tetragonal AsGa₂AlSb₄ in P4̄m2, No. 115 by DFT (PBEsol) -> V/N 30.0 A^3/atom
hexagonal RuPdSi in P6̄2m, No. 189, (0001) in-plane biaxial strain of +1% by MACE-MPA-0 (machine-learned potential) -> strain energy E_s 1.107 meV atom⁻¹, average in-plane stress (σ_xx + σ_yy)/2 (tensile > 0) 1.185 GPa
Co in Fm-3m by WC -> density of states N(E) averaged over approximately E_F ± 0.2 eV 1.195 states/eV per atom, mean Fermi velocity ⟨v_F⟩ 3.685 10⁵ m/s, spin polarization around the Fermi energy -73.61 %, largest single-site spin moment (m_max) 1.718 μ_B [experiment: Co (cubic close-packed (fcc), nanocrystalline, Fm-3m): ordered moment 1.8 μB (film, 21.6 nm, for Co, 300 K, SQUID magnetometry)]
cubic perovskite ZrCaO₃, under 3 GPa by HSE06@PBE -> calculated direct band gap 5.665 eV
CaF2 in P42/mnm by DFT (r2SCAN) -> calculated direct band gap 7.539 eV [experiment: CaF2 (fluorite, Fm-3m): smallest direct gap 11.7 eV (single crystal, Γ15-Γ1 interband transition, above exciton peak, reflection spectra)]
tetragonal Ca₆PBiCl₆ in P4/mmm, No. 123 by DFT (PBE) -> E_f -1.91 eV atom⁻¹
hexagonal diamond Si in P63/mmc by CHGNet 0.3.0 (machine-learned potential) -> speed of sound (shear waves, polycrystal) 4.522 km s⁻¹, Θ_D (elastic) 548.8 K [experiment: Si (Fd-3m): transverse speed of sound 5.35 km/s (298 K, isotropic average from elastic moduli); Si (phase not stated): Debye temperature 645 K (low-temperature value)]
monoclinic GaInCu₂O₄ in C2/m, No. 12, under 5 GPa by DFT (r2SCAN) -> lowest zone-center optical phonon frequency (negative if imaginary) 99.11 cm^-1
monoclinic Mg₂GaAlIn₂O₈ in Pm, No. 6, uniaxial strain ∥ [001]: +1% by DFT (PBE) -> CBM effective mass 0.27 m_e
orthorhombic CoPdB in Fmmm, No. 69 by DFT (LDA) -> net magnetic moment μ 0.30 μB/atom
hexagonal VTaN₂ in P6̄, No. 174, uniaxial strain ∥ [0001]: +0.75% by DFT (PBE) -> strain energy E_s 0.947 meV atom⁻¹, uniaxial stress (tension positive) 4.261 GPa
hexagonal NbInC₂ in P6₃mc, No. 186, in the unit cell of InVC₂ by DFT (PBEsol) -> mean nearest-neighbour distance 1.997 Å, mean distance d_avg of the 4 nearest atoms from the Nb site 2.012 Å
CoWP in Pnma, -2.4% biaxial strain in the (001) plane by DFT (PBEsol) -> density of states N(E) averaged over approximately E_F ± 0.4 eV 0.662 states/eV per atom
trigonal AlB₃N₂P₂ in P3m1, No. 156, under 1 GPa by DFT (PBE) -> V/N 10.0 A^3/atom
CdIn2Se4 in P-42m, -2.4% uniaxial strain along [100] by DFT (PBEsol) -> lowest zone-center optical phonon frequency (negative if imaginary) 47.57 cm^-1
rhombohedral Sn₂CGe in R3m, No. 160 by DFT (PBEsol) -> unit-cell edge length a 3.899 Å, unit-cell parameter c 19.84 Å, ρ_calc 6.141 g cm⁻³, mean nearest-neighbour distance 2.316 Å, shortest Sn–neighbor distance in the first coordination shell 2.197 Å, first-shell Sn bond distance (max.) 2.331 Å
trigonal Sn₃SeTe₂ in P3̄m1, No. 164, (0001) in-plane biaxial strain of +2.4% by DFT (PBEsol) (remark: without LO-TO splitting) -> highest-frequency Γ mode without LO–TO splitting 136 cm^-1
trigonal B₂AlP₂Sb in P3m1, No. 156 by DFT (PBE) (remark: without LO-TO splitting) -> highest-frequency Γ mode without LO–TO splitting 738 cm^-1
SnSiGe2 in P3m1 by rev-vdW-DF2 -> density of states N(E) averaged over approximately E_F ± 0.2 eV 0.059 states/eV per atom
rhombohedral MoTi₃ZrN₅ in R3m, No. 160 by PET-OMat-S (machine-learned potential) -> E_f -1.45 eV atom⁻¹
hexagonal AgCo in P6₃/mmc, No. 194 by DFT (LDA) -> E_f 0.47 eV atom⁻¹
rhombohedral AlBi₃O₆ in R3, No. 146 by DFT (r2SCAN) -> calculated band gap 2.67 eV
orthorhombic ordered W₀.₂₅Mo₀.₇₅S₂ in Imm2, No. 44, uniaxial strain ∥ [100]: -1.5% by PBE+D3(BJ) -> first-shell S bond distance (max.) 2.410 Å, mean transverse strain ε_trans 0.262 %
trigonal GeSSe in P3m1, No. 156 by DFT (LDA) -> V/N 20.0 A^3/atom
monoclinic Bi₄AsO₄I in C2/m, No. 12, uniaxial strain ∥ [001]: -1.5% by DFT (r2SCAN) -> unit-cell edge length a 13.04 Å, b 3.933 Å, unit-cell parameter c 8.130 Å, ρ_calc 9.060 g cm⁻³, mean nearest-neighbour distance 2.427 Å, shortest Bi–neighbor distance in the first coordination shell 2.197 Å
monoclinic BiZr₂As₃S₁₂ in Pm, No. 6 by DFT (r2SCAN) -> ρ_calc 3.142 g cm⁻³, mean nearest-neighbour distance 2.288 Å, unit-cell edge length a 7.290 Å, b 9.464 Å, unit-cell parameter c 7.831 Å, conventional unit-cell parameter β 101.7 °
monoclinic Y₂GeSiO₇ in Cm, No. 8, under uniaxial strain of +2% in the [001] direction, other dimensions fixed by WC -> calculated direct band gap 4.400 eV
monoclinic NiPt₃Ge₂Si₂ in Pm, No. 6 by DFT (PBEsol) -> density of states N(E) averaged over approximately E_F ± 0.2 eV 0.292 states/eV per atom
cubic TlLa₃ in Pm3̄m, No. 221, (001) in-plane biaxial strain of +1.2% by DFT (r2SCAN) -> V/N 32.9 A^3/atom [experiment: unstrained TlLa3 (Pm-3m): volume 32.39 Å³/atom (diffraction)]
tetragonal BAlP₂ in P4̄m2, No. 115 by DFT (PBE) (remark: without LO-TO splitting) -> highest-frequency Γ mode without LO–TO splitting 656 cm^-1
TaNbO5 in Cm by DFT (PBE) (remark: doubtful: it relaxed to a cell whose proportions differ from the given one's by over 8%) -> CBM effective mass 0.77 m_e
Sc4Se3Te3 in C2/m by rev-vdW-DF2 -> direction-averaged hole mass m_h (harmonic mean) 0.236 m_e